r2SCANh gives the point defect Pb_Sn (site 2 of 3) in Sn3Ge3Se5Te (space group P3m1) (1 in 9) a theoretical widest gap near the Fermi level of 0.551 eV and a theoretical gap between filled and empty levels of 0.551 eV.

GW (G₀W₀@r2SCAN) predicts that the neutral point defect V_O (site 2 of 3) in AlCaB3O7 (space group Cmme) (48-atom cell) has a theoretical widest gap near the Fermi level of 6.187 eV and a theoretical gap between filled and empty levels of 6.187 eV.

DFT-HSE06 predicts that Sr substituting for Mg in MgCu2SiS4 (space group Pmn21) (1 in 4) has a theoretical widest gap near the Fermi level of 3.066 eV and a theoretical gap between filled and empty levels of 3.066 eV. In the lab, undoped MgCu2SiS4 (Pmn21) shows a band gap of 3.2 eV (powder, UV/Vis/NIR diffuse reflectance).

DFT-HSE06 gives the point defect N_S (site 5 of 7) in Zn5Cd2S7 (space group R3m) (1 in 21) a theoretical widest gap near the Fermi level of 2.395 eV and a theoretical gap between filled and empty levels of 0.000 eV.